{"formula": "GaTa4Si", "sg": "P4/nbm, #125", "xc": "r²SCAN", "calculated E_gap [eV]": 0.00}
{"formula": "Y4N3", "sg": "R-3m", "xc": "r2SCAN+rVV10", "calculated E_gap [eV]": 0.00}
{"formula": "AlSiCN", "sg": "P3m1", "xc": "HSE06+D3", "calculated E_gap [eV]": 4.43}
{"formula": "BiKO2", "sg": "C2/c, #15", "xc": "r2SCAN+rVV10", "calculated E_gap [eV]": 2.02}
{"formula": "Hf2K2O5", "sg": "Pnna, #52", "xc": "HSE06", "calculated E_gap [eV]": 6.14}
{"formula": "ZnK4As2", "sg": "R-3m, #166", "xc": "HSE06", "calculated E_gap [eV]": 1.38}
{"formula": "Li7NbO6", "sg": "P1", "xc": "HSE06", "calculated E_gap [eV]": 5.51}
{"formula": "SrLaMnTaO6", "sg": "P21", "xc": "HSE06", "calculated E_gap [eV]": 4.00}
{"formula": "NiSn3Ge8Te12", "sg": "P1", "xc": "HSE06", "calculated E_gap [eV]": 0.00}
{"formula": "TbNaP2S6", "sg": "P-1, #2", "xc": "HSE06", "remark": "4f levels left out", "calculated E_gap [eV]": 3.55}
{"formula": "Pb4GeTe5", "sg": "R-3m, #166", "xc": "optB86b-vdW", "calculated E_gap [eV]": 0.64}
{"formula": "GdLi3Br6", "sg": "C2, #5", "xc": "HSE06", "calculated E_gap [eV]": 5.05}
{"formula": "BiAlB2O6", "sg": "R-3, #148", "xc": "G0W0 with spin-orbit coupling", "calculated E_gap [eV]": 5.29}
{"formula": "AlZnAsSe", "sg": "I212121, #24", "xc": "HSE06", "calculated E_gap [eV]": 2.27}
{"formula": "Mg15PbSn16As16P16", "sg": "C2", "xc": "HSEsol", "calculated E_gap [eV]": 0.90}
{"formula": "Al2GeTe", "sg": "R-3m, #166", "xc": "HSE06", "calculated E_gap [eV]": 0.61}
{"formula": "Bi4Pt4Ba3", "sg": "C2/m, #12", "xc": "r²SCAN", "calculated E_gap [eV]": 0.00}
{"formula": "Ta3ScNa6Si6O24", "sg": "P1, #1", "xc": "HSE06", "calculated E_gap [eV]": 5.55}
{"formula": "GaInS3", "sg": "Cmc21, #36", "xc": "HSE06", "calculated E_gap [eV]": 2.77, "observed": "GaInS3 (P61): band gap 2.73 eV (imaging spectroscopic ellipsometry)"}
{"formula": "Ca2V3O8", "sg": "C2/m", "xc": "HSE06", "calculated E_gap [eV]": 2.47}
{"formula": "NbSeF9", "sg": "R3, #146", "xc": "HSE06", "calculated E_gap [eV]": 7.05}
{"formula": "Mo5Tl4O17", "sg": "P-1, #2", "xc": "DD-r2SCANH with spin-orbit coupling", "calculated E_gap [eV]": 4.04}
{"formula": "DyBr2Cl", "sg": "C2/m, #12", "xc": "r2SCAN+rVV10", "remark": "4f levels left out", "calculated E_gap [eV]": 4.34}
{"formula": "CuCdGaS3", "sg": "Cm", "xc": "HSE06", "calculated E_gap [eV]": 1.41}
{"formula": "ZnAg2SiS4", "sg": "I-4, #82", "xc": "HSE06", "calculated E_gap [eV]": 2.83, "observed": "ZnAg2SiS4 (monoclinic, Pc): band gap 3.28 eV (direct)"}
{"formula": "HgZn2S3", "sg": "Fdd2", "xc": "HSE06", "calculated E_gap [eV]": 2.15}
{"formula": "AlLaS3", "sg": "Pnma, #62", "xc": "HSE06", "calculated E_gap [eV]": 1.44}
{"formula": "BaBiO3 (barium bismuthate)", "sg": "R3, #146", "xc": "HSE06", "calculated E_gap [eV]": 2.75}
{"formula": "CaH", "sg": "P4/nmm", "xc": "r2SCAN+rVV10", "calculated E_gap [eV]": 0.00}
{"formula": "AgCd2GaTe2S2", "sg": "Cm", "xc": "r2SCAN+rVV10", "calculated E_gap [eV]": 0.00}
{"formula": "Cu (copper)", "xc": "GGA-PBEsol", "calculated E_gap [eV]": 0.00, "observed": "band gap 0 eV (a metal, no gap)"}
{"formula": "GeSiSe3", "sg": "C2/m", "xc": "HSE06", "calculated E_gap [eV]": 1.56}